Calculated properties

| Formula | Space group | Case | observed | Functional | Remark | Result |
|---|---|---|---|---|---|---|
| pyrite-type silicon diphosphide | - | C replacing P, 1 in 16 | - | r²SCAN | - | density of electronic states g(E) within roughly 0.4 eV on either side of the Fermi level 0.151 states/eV per atom |
| scheelite SrWO4 | I41/a | (001) surface, 5.9 Å film | - | HSE06@PBE | - | valence band maximum below the vacuum level 8.3 eV |
| Bi2Sb2SeTe5 | C2/m | free-standing 2D crystal, 3 layers | - | HSE06@PBE | - | calculated Eg 0.6 eV |
| Fe2Co2PtNi | P4/mmm | (110) facet, 8.2 Å film | - | PBE | - | surface formation energy 1.9 J/m^2 |
| ZrSnS4 | C2/m | free-standing 2D crystal, 2 layers | - | HSEsol | - | valence band maximum below the vacuum level 7.2 eV |
| YAgGe | P31m | Ga replacing Ge (next to 3 Ag and 6 Y), 1 in 9 | - | PBE | doubtful: it includes the strain energy of another functional's geometry | substitution energy E_sub 0.6 eV |
| SrPtIn2 | Cmcm | (001) surface, 11.8 Å film | - | PBEsol | - | E_vac − EF 3.9 eV |
| Al2PSb | R3m | neutral Al vacancy (next to 1 P and 3 Sb), 28-atom cell | - | HSE06 | doubtful | net spin magnetisation per cell 1 Bohr magnetons |
| potassium stannate | Pnma | - | - | r²SCAN | - | hole conductivity effective mass (directional harmonic mean) 3.453 m_0 |
| boron thiophosphate | I-4 | - | BPS4 (alloy, Ibam): band gap = 3.3 eV (UV-vis-NIR spectroscopy) | LDA | - | calculated Eg 2.4 eV |
| TiTaAl4 | Amm2 | (010) facet, 5.8 Å film | - | r²SCAN | - | E_vac − EF 4.3 eV |
| In2Ga2TeSe3 | - | free-standing 2D crystal | - | PBE | doubtful | conduction band minimum below the vacuum level 4.0 eV |
| ordered Zr0.5Ti0.5Se2 | P2/m | free-standing 2D crystal, 1 layer | - | PBE+D3(BJ) | - | energy of cleavage 0.5 J/m^2 |
| Cd2ZnS3 | C2 | - | - | PET-MAD-S 1.6+D3(BJ) (machine-learned potential) | - | maximum phonon frequency at Γ (simulation cell) 318.6 cm-1 |
| Hf2P3I3 | Pm | - | - | PBE | doubtful: it includes the strain energy of another functional's geometry | formation energy per atom -0.4 eV per atom |
| Ta2TiC3 | P-3m1 | N replacing C (next to 3 Ta and 3 Ti), 1 in 12 | - | PBE | - | cell length a 3.137 Å; lattice parameter c 7.651 Å; ⟨dNN⟩ (dopant site, 6-fold coordination) 2.224 Å; change in cell volume per atom -0.364 % |